First-principles data

| crystal | space group | case | lab value | method | remark | result |
|---|---|---|---|---|---|---|
| hexagonal vanadium diboride | - | - | bulk modulus 286 GPa | GGA-PBEsol | - | bulk elastic modulus 300 GPa |
| zincblende aluminium phosphide | - | +1% axial strain in the [111] direction | - | RPBE | - | average volume per atom 21.2 Å^3/atom |
| NaCl-type scandium monoarsenide | - | +2% (001) biaxial strain | - | PET-OMAD-S (machine-learned potential) | - | strain energy per atom 10.21 meV/atom; mean in-plane stress σ_∥ (positive = tensile) 3.864 GPa |
| orthorhombic LiC | Immm | +1.6% (001) biaxial strain | - | PBEsol on HSE06 bands + SOC | - | electron mobility averaged over all directions at 300 K 76.23 cm² V⁻¹ s⁻¹; electron mobility at 300 K averaged over directions in the strained plane 71.51 cm² V⁻¹ s⁻¹; out-of-plane electron mobility at 300 K under in-plane strain 85.67 cm² V⁻¹ s⁻¹ |
| TiNiSi | F-43m | - | - | LDA | - | CBM effective mass 0.86 m0 |
| BN | F-43m | at 4 GPa | BN (F-43m) at ambient pressure: volume 5.91 Å³/atom (diffraction) | RPBE | - | average volume per atom 5.9 Å^3/atom |
| tetragonal CaPd₂Si₂ | I4/mmm | - | - | GGA-PBE | - | DOS within ~0.2 eV of E_F 0.529 states/eV per atom |
| CsCl-type ruthenium monosilicide | Pm3̄m | -0.75% axial strain in the [110] direction | - | GGA-PBEsol | - | unscreened plasma energy averaged over polarisation directions 5.601 eV; mean ρ_0 × λ over crystal directions 17.60 10⁻¹⁶ Ω m²; strain energy per atom 0.423 meV/atom; uniaxial tensile stress (negative in compression) -1.585 GPa |
| tetragonal CaNi₂P₂ | I4/mmm | - | - | AM05 | - | average volume per atom 13.8 Å^3/atom |
| trigonal ordered Ta₀.₅Nb₀.₅C | P3̄m1 | - | - | MACE-MPA-0 (machine-learned potential) | - | formation energy from the elements -0.27 eV per atom |
| rhombohedral Ba₃Al₃Si₂GeH₃ | R3 | - | - | r2SCAN+D3(BJ) | doubtful: it includes the strain energy of another functional's geometry | mixing energy relative to BaAlGeH and BaAlSiH in the P3m1 structure -0.131 meV/atom |
| B2 ZrRu | Pm3̄m | pressure: 4 GPa | - | r²SCAN | - | DOS within ~0.2 eV of E_F 0.257 states/eV per atom; Fermi velocity averaged over the Fermi surface 7.658 10⁵ m/s |